Calculated properties

Task: estimate the HISS result for NiCu3 (space group Cmmm).
Answer: computed band gap 0.00 eV
In experiments on Cu0.75Ni0.25 (alloy, Fm-3m), the band gap is 0 eV (metallic, no gap).

Q: What does WC give for AlB2-type WB2 (space group P6/mmm)?
A: The computed band gap is 0.00 eV.
In experiments on WB2 (P63/mmc), the band gap is 0 eV (metallic, no gap).

Task: estimate the DFT-HSE06 result for CdVAlO4 (space group Imma).
Answer: computed band gap 2.51 eV

Task: estimate the SOGGA result for RbTlO₂ (space group R3m).
Answer: computed band gap 0.99 eV

Task: estimate the r2SCAN+rVV10 result for SnPb₃F₄Br₄ (space group Cm) (+1.6% axial strain in the [010] direction) (remark: doubtful: the cells may differ in a second way, such as a distortion that only some of them made, so their differences needn't come from the stated change).
Answer: computed band gap 3.05 eV

Q: What does r2SCAN50 give for SiP (silicon monophosphide) (space group P3̄m1) (+0.5% (0001) biaxial strain)?
A: The computed band gap is 3.03 eV.
When unstrained SiP (Cmc21) is measured, the band gap is 1.71 eV.

Q: What does DFT-HSE06 give for In4Al2PN5 (space group P3m1)?
A: The computed band gap is 0.00 eV.

Q: What does DD-RSH-CAM give for RbClF₂ (space group R3̄m) (lattice fixed to that of KClF₂)?
A: The computed band gap is 9.14 eV.

Task: estimate the WC result for TaAl₂ (space group P4/mmm).
Answer: computed band gap 0.00 eV

Task: estimate the DFT-r2SCAN result for Cs₂SnCl₅Br (space group I4mm).
Answer: computed band gap 2.76 eV

Q: What does DFT-HSE06 give for AgCoPd₂As₂ (space group P4̄m2)?
A: The computed band gap is 0.00 eV.

Q: What does rev-vdW-DF2 give for CsRbMgCdP2 (space group Pmm2)?
A: The computed band gap is 0.74 eV.